Computed values

At the r²SCAN+D4 level, KBrF6 in R-3, #148 (remark: without LO-TO splitting) shows a highest-frequency Γ mode without LO–TO splitting of 564 cm^-1. In the lab, it shows a highest zone-centre phonon of 566 cm⁻¹ (powder, Raman spectroscopy at room temperature).

According to HSE, NbB4 in Immm (remark: without LO-TO splitting) has a highest-frequency Γ mode without LO–TO splitting of 834 cm^-1.

At the r²SCAN level, Co3Ge in Pm-3m, #221 (remark: doubtful; without LO-TO splitting) shows a highest-frequency Γ mode without LO–TO splitting of 266 cm^-1.

According to PET-OMAD-S+D3(BJ) (machine-learned potential), BeZn4S5 in I-4m2, #119 (remark: without LO-TO splitting) has a highest-frequency Γ mode without LO–TO splitting of 577 cm^-1.

According to PET-OMat-S (machine-learned potential), CaAgAl6 in P4/mmm, #123 (remark: without LO-TO splitting) has a highest-frequency Γ mode without LO–TO splitting of 382 cm^-1.

At the PET-MAD-S 1.6 (machine-learned potential) level, Cd3SnS2Te2 in P3m1, #156 (under 6 GPa pressure) (remark: without LO-TO splitting) shows a highest-frequency Γ mode without LO–TO splitting of 296 cm^-1.

At the r²SCAN level, ordered Hf0.5Zr0.25Ti0.25O2 in Cmm2, #35 (+1.2% equibiaxial strain in (001)) (remark: without LO-TO splitting) shows a highest-frequency Γ mode without LO–TO splitting of 779 cm^-1.

At the SevenNet-l3i5 (machine-learned potential) level, NbWMo4 in Cmmm, #65 (remark: without LO-TO splitting) shows a highest-frequency Γ mode without LO–TO splitting of 214 cm^-1.

At the GGA-PBEsol level, LaHf2Al4 in I4/mmm, #139 (remark: without LO-TO splitting) shows a highest-frequency Γ mode without LO–TO splitting of 329 cm^-1.

At the vdW-DF-cx level, 3R-WS2 in R3m (+2.25% shear strain between [11-20] and [0001]) (remark: without LO-TO splitting) shows a highest-frequency Γ mode without LO–TO splitting of 431 cm^-1. In experiments on unstrained WS2 (P63/mmc), the highest zone-centre phonon is 438.3 cm⁻¹ (powder, 300 K, infrared reflectance).

According to GGA-PBEsol, FeSi-type PdAl ((001) plane strained biaxially by +2%, remaining dimensions unchanged) (remark: without LO-TO splitting) has a highest-frequency Γ mode without LO–TO splitting of 323 cm^-1.

According to GGA-PBEsol, TlInCd2F4Cl2 in I4mm, #107 (under 1 GPa pressure) (remark: without LO-TO splitting) has a highest-frequency Γ mode without LO–TO splitting of 416 cm^-1.